Calculated properties

According to r2SCAN+D4, a neutral S interstitial in H8CdC4N6S4 (P-1) (46-atom cell, from the pure elements) (remark: doubtful: it includes the strain energy of another functional's geometry) has a formation energy of 1.33 eV.
At the DFT-HSE06 level, LaScRhSi2 (No. 119) shows a calculated band gap of 0.00 eV.
At the r2SCAN+SOC level, MgZr (001) (No. 129) (9.5 Å thin film) (remark: doubtful: it includes the strain energy of another functional's geometry) shows a surface energy of 0.94 J/m2.
According to DFT-PBEsol, a substitutional Pt impurity at the Mg site (site 1 of 2) in Mg3V2O8 (No. 64) (sublattice concentration 1/6) has a substitution energy of 6.88 eV.
At the MS0 level, a substitutional In impurity at the Sn site in SnGe5 (No. 8) (sublattice concentration 1/6) shows a calculated gap between filled and empty levels of 0.000 eV.
According to DFT-HSE06, a substitutional Mo impurity at the Zr site (8-fold site) in Mn5Si3-type Zr5Si3 (No. 193) (sublattice concentration 1/20) has a density of states within about 0.4 eV of the Fermi level of 0.398 states/eV per atom.
According to PBEsol+DMFT, Re substituting for Fe in FeGa3 (P42/mnm) (1 in 8) has a largest lasting moment of a d shell in the paramagnet of 0.715 μB and a largest instantaneous moment of a d shell of 1.810 μB.
At the r2SCAN+SOC level, Ba3Ga2 (110) (No. 15) (6.1 Å thin film) shows a calculated band gap of 0.00 eV.
At the TM level, a sheet of WMoSSe3 (P21/m) (2 layers) shows a calculated smallest direct gap of 1.600 eV.
According to DFT-r2SCAN, a neutral La vacancy (8-fold site) in La2CoGe2 (No. 12) (simulation box of 30 atoms) has a mean outward shift of the defect site's first shell of neighbours of 0.025 Å and a largest shift of a host atom of 0.295 Å.
According to PET-MAD-S 1.6 (machine-learned potential), InTe-I has a volume of 33.2 Å³/atom. Experimentally, InTe (Fm-3m) has a volume of 29.22 Å³/atom (diffraction).
At the r2SCAN+rVV10 level, ScZr2Zn6 (No. 191) shows a density of states within about 0.2 eV of the Fermi level of 0.628 states/eV per atom.